With PBEsol, we obtain for K3RbCdP2 in R3m a formation energy per atom of -0.32 eV atom⁻¹.
With optB86b-vdW, we obtain for SSe$_{3}$Sn$_{4}$ in C2/m an average volume per atom of 26.4 Å3/atom.
Calculations on PbSe$_{2}$TeZn$_{2}$ in P3m1 with SevenNet-l3i5 (machine-learned potential) (remark: without LO-TO splitting) yield a highest phonon wavenumber at q = 0 (without LO–TO splitting) of 193 cm-1.
Calculations on Zr4SnC2Sb in P-6m2 with PET-OMat-S (machine-learned potential) yield a lowest q = 0 optical phonon frequency ν$_{opt}$ (minus sign if imaginary) of 68.88 cm-1.
Calculations on NbW$_{5}$ intermetallic in C2/m with LDA yield a DOS within ~0.2 eV of E$_{F}$ of 0.407 states/eV per atom.
With HSE06, we obtain for AsFO$_{4}$Sn in C2/m an average volume per atom of 14.5 Å3/atom.
With PET-OMat-S (machine-learned potential), we obtain for CaCr$_{2}$In$_{4}$ intermetallic in I4/mmm (remark: not the ground state) a stiffness matrix element C11 of 64.98 GPa, a stiffness matrix element C12 of 93.77 GPa, a stiffness matrix element C13 of 33.00 GPa, a stiffness matrix element C33 of 157.1 GPa and a stiffness matrix element C44 of 37.16 GPa.
In experiments on Mn3Sn (P63/mmc) at ambient pressure, the ordered moment is 3 μB (for Mn, by neutron diffraction). Calculations on Mn3Sn in P63/mmc (at 4 GPa) with rVV10 yield a DOS within ~0.2 eV of E$_{F}$ of 0.917 states/eV per atom, a DOS spin polarization near E$_{F}$ of 11.68 %, a maximum local spin moment of 1.667 μ_B, a spin-orbit-induced magnetic anisotropy energy (positive for an easy axis) of -0.070 meV/atom, a magnetocrystalline anisotropy constant K (K > 0 for an easy axis) of -0.821 MJ/m³ and an orbital magnetic moment of the most magnetic element of 0.022 μ_B.